CsCdI2Br (space group Pmmm), +2.4% uniaxial strain along [010], other dimensions held / PBEsol / lowest zone-center optical phonon frequency (negative if imaginary) 21.87 1/cm / direction-averaged optical dielectric constant 4.503
NaCuSe (space group P4/nmm) / LDA (remark: without LO-TO splitting) / highest Γ-point phonon frequency 198 1/cm
MgZn2O3 (space group Immm) / PBEsol / atomic volume 9.6 A^3/atom
Zr2PdPtGeSi (space group Pmm2) / PET-OMat-S (machine-learned potential) / lowest zone-center optical phonon frequency (negative if imaginary) 103.6 1/cm
tetragonal SrTiO3 (space group I4/mcm) / SCAN (remark: doubtful: it includes the strain energy of another functional's geometry) / E_form -3.53 eV per atom; vs observed: SrTiO3 (Pm-3m): formation enthalpy = -1671 kJ/mol (298 K, Kubaschewski's thermochemical tables)
ScBiAl2O6 (space group I-42m) / PBEsol / conduction-band effective mass 0.31 m_0
Cd2SSe (space group Cm), -1% equibiaxial strain in (100) / MACE-MPA-0+D3(BJ) (machine-learned potential) / elastic strain energy 0.877 meV per atom / average in-plane stress (tensile positive) -0.516 GPa
NiAg (space group R-3m), on the lattice of NiCu / vdW-DF2 / magnetic moment per atom 0.07 Bohr magnetons per atom